PET-MAD-S 1.6 (machine-learned potential) predicts that B2 AlY has a volume of 23.4 Å³ per atom.
r²SCAN gives vanadium disulfide (VS2) (Fd-3m, cubic) a volume of 17.8 Å³ per atom.
rev-vdW-DF2 gives VW2Si6 (Immm, orthorhombic) (under 4 GPa) a volume of 13.2 Å³ per atom.
HSE predicts that TiSi2-type RuAl2 ((001) in-plane biaxial strain of +2%) has a volume of 14.0 Å³ per atom.
HISS predicts that Mg2CdY3Cu3 (Amm2, orthorhombic) has a volume of 21.6 Å³ per atom.
r²SCAN gives WCu4 (R-3m, rhombohedral) a volume of 12.7 Å³ per atom.
BEEF-vdW predicts that ordered Ca0.5Sr0.5TiO3 (I-42m, tetragonal) (under 4 GPa) has a volume of 11.7 Å³ per atom.
r²SCAN predicts that HfZrO4 (Pm) has a volume of 11.3 Å³ per atom.
GGA-PBEsol predicts that Eu2Pd2Ag (C2/c) has a volume of 21.9 Å³ per atom.
PET-OMat-S+D3(BJ) (machine-learned potential) gives C7H8Se (P2_1, monoclinic) (remark: doubtful: it relaxed to a cell whose proportions differ from the given one's by over 8%) a volume of 10.5 Å³ per atom.
PET-OMAD-S (machine-learned potential) predicts that Ta6CuAu (P4/mmm, tetragonal) has a volume of 16.8 Å³ per atom.
HSE predicts that Hf5Mn4Ru (P4/mmm, tetragonal) (remark: doubtful: it relaxed to a cell whose proportions differ from the given one's by over 8%) has a volume of 17.8 Å³ per atom.
HSE12 predicts that lanthanum gallate (LaGaO3) (Imma, orthorhombic) has a volume of 11.7 Å³ per atom. In the lab, LaGaO3 (Pnma) shows a volume of 11.78 Å³/atom (diffraction).
PET-MAD-S 1.6 (machine-learned potential) predicts that LiAg3HfTe4 (P-43m, cubic) has a volume of 30.5 Å³ per atom.
r2SCAN+D3(BJ) predicts that C10H10Cl2CdN6O2 (P-1) (+1.2% biaxial strain in the (001) plane) has a volume of 10.8 Å³ per atom.
LDA predicts that Ba2SrSb2 (P-3m1, trigonal) has a volume of 39.7 Å³ per atom.
GGA-PBEsol gives ordered BaAg2In1.5Ga0.5 (P-4m2, tetragonal) (uniaxial strain ε = -0.5% along [110]) a volume of 25.2 Å³ per atom.
GGA-PBEsol gives V3Zn2 (I4/mmm, tetragonal) a volume of 13.0 Å³ per atom.
r²SCAN predicts that NaCrHfTe4 (Cm) (spins ferromagnetic) has a volume of 31.4 Å³ per atom.
GGA-PBEsol predicts that Hf2NiSi2 (C2/m, monoclinic) ((001) in-plane biaxial strain of +2.4%) has a volume of 15.7 Å³ per atom.
r2SCAN+rVV10 predicts that Hf3SSe2Te3 (P3m1, trigonal) ((0001) in-plane biaxial strain of -1.6%) has a volume of 26.8 Å³ per atom.
HSE predicts that TlZnSbBr6 (P312, trigonal) has a volume of 35.5 Å³ per atom.
GGA-PBEsol gives Ca2ScMoO6 (C2/m, monoclinic) a volume of 12.0 Å³ per atom.
GGA-PBEsol gives hcp nickel a volume of 10.4 Å³ per atom. In experiments on Ni (Fm-3m), the volume is 10.94 Å³/atom (293 K, diffraction).
GGA-PBEsol predicts that Hf2Pt2GaBi (Pmn21) has a volume of 20.7 Å³ per atom.
PET-OMAD-S (machine-learned potential) predicts that Hf3Pt2NiAl3 (P-62m, hexagonal) has a volume of 16.5 Å³ per atom.
rVV10 gives C5H6N2O5 (P-1, triclinic) ((001) in-plane biaxial strain of +2.4%) a volume of 9.3 Å³ per atom. Experiment gives unstrained C5H6N2O5 (P-1) a volume of 9.51 Å³/atom (298 K, diffraction).
r²SCAN gives 2H-ScCuO2 (uniaxial strain ε = +1.5% along [0001]) a volume of 12.9 Å³ per atom. When unstrained ScCuO2 (P63/mmc) is measured, the volume is 12.77 Å³/atom (100 K, diffraction).
PET-OMat-S (machine-learned potential) predicts that Mg6BiSbN (F-43m, cubic) has a volume of 20.4 Å³ per atom.
MS0 gives MgTi2N (C2/m, monoclinic) a volume of 14.6 Å³ per atom.
PET-MAD-S 1.6+D3(BJ) (machine-learned potential) predicts that ZnSnCl6 (P-3) has a volume of 23.7 Å³ per atom.
rigid-ion Morse (force field) predicts that Ba3SrNi4O8 (Imm2) (-1% uniaxial strain along [001]) (remark: doubtful: it relaxed to a cell whose proportions differ from the given one's by over 8%) has a volume of 16.7 Å³ per atom.